HSE06+D3 gives pyrite FeS2 [Pa-3] a net magnetic moment of 0.00 μB per atom.

BLYP predicts that AuCl3 [P21/c] (remark: it relaxed far from the starting structure) has a lattice constant a of 11.381 Å, a lattice constant b of 13.270 Å, a lattice constant c of 11.865 Å and a cell angle β of 116.01 degrees. Experiment gives AuCl3 (P21/c) a = 6.57, b = 11.04, c = 6.44 Å (X-ray cell quoted from Acta Cryst. 11, on the paper's own axes).

r2SCANh predicts that post-perovskite IrCaO3 has a calculated least direct gap of 1.15 eV.

DFT-HSE06 predicts that rhombohedral BiTlTe2 [R-3m, no. 166] has a volume of 35.3 Å³ per atom.

HSE06, Reuss's bound, as under hydrostatic pressure gives layered CoLiO2 [R-3m, no. 166] a bulk modulus of 161 GPa. Experiment gives it a bulk modulus of 149.2 GPa.

r2SCAN with independent particles and G0W0's gap gives cristobalite-like BPO4 (structure from r2SCAN relaxation) an electronic permittivity of 2.34. Experimentally, it has an electronic permittivity of 2.7 (tetragonal I-4, single crystal, in the basal plane, 300 K, FTIR reflectivity).

HSE06+D3 gives orthorhombic FeTmO3 [Pnma, no. 62] (remark: 4f levels left out) a calculated least direct gap of 3.65 eV.

HSEsol predicts that monoclinic Li2SO4·H2O [P21, no. 4] has a static dielectric constant of 4.9. Experiment gives Li2SO4·H2O (P21) a static permittivity of 6.5 (298 K, epsilon33 component).

PBE0 gives AlB2-type HfB2 [P6/mmm, no. 191] an elastic constant C33 of 486 GPa, an elastic constant C44 of 284 GPa and an elastic constant C66 of 295 GPa.

DFT-r2SCAN predicts that β-GaS [P63/mmc] has a longitudinal speed of sound of 3.60 km/s, a transverse speed of sound of 2.15 km/s and a Debye temperature of 197 K. Experiment gives GaS (P63/mmc) a Debye temperature of 215 K (hexagonal).

DFT-HSE06 gives orthorhombic Bi2Ca [Cmcm, no. 63] a volume of 30.9 Å³ per atom. Experimentally, Bi2Ca (Cmcm) has a volume of 30.82 Å³/atom (diffraction).

DFT-r2SCAN predicts that rock-salt TaC [Fm-3m] has a volume of 11.1 Å³ per atom. In the lab, it shows a volume of 11.04 Å³/atom (diffraction).